With PBEsol+D3(BJ), we obtain for GaAlO3 (space group R32, no. 155) a calculated largest Eg near the Fermi energy of 3.988 eV and a calculated occupied-unoccupied gap of 3.988 eV. As measured, GaAlO3 (alloy, R-3c) has a band gap of 6.45 eV (film, XPS energy-loss onset). With LDA, we obtain for an I dopant on a Se site (I_Se) in ordered HfS1.6Se0.4 (space group P-3m1, no. 164) (1/6 substitution) (remark: doubtful) a total magnetic moment per cell of 0.426 Bohr magnetons and a maximum atom-resolved spin moment of 0.064 Bohr magnetons. With PBE+D3(BJ), we obtain for In3Ga3S2Se4 (space group Cm, no. 8) a mean atomic volume of 25.7 Å^3/atom. Calculations on the (10-10) surface of C14 HfAl2 (space group P63/mmc) (4.5 Å film) with PBE yield a density of electronic states g(E) within roughly 0.2 eV on either side of the Fermi level of 0.803 states/eV per atom. Calculations on MoGeSi (space group I4mm) with PBE yield a density of electronic states g(E) within roughly 0.4 eV on either side of the Fermi level of 0.190 states/eV per atom. Calculations on LiCuAgTeS3I (space group P1, no. 1) with PBEsol yield an electron band mass of 0.36 m0. Calculations on an I dopant on a Te site (I_Te) (next to 6 In) in In2GaTe3 (space group P-3m1, no. 164) (1/12 substitution) with PBEsol yield an energy of substitution of -0.09 eV. With PBE+D3(BJ), we obtain for MnBi2Te4 (space group R-3m, no. 166) an electron band mass of 0.77 m0.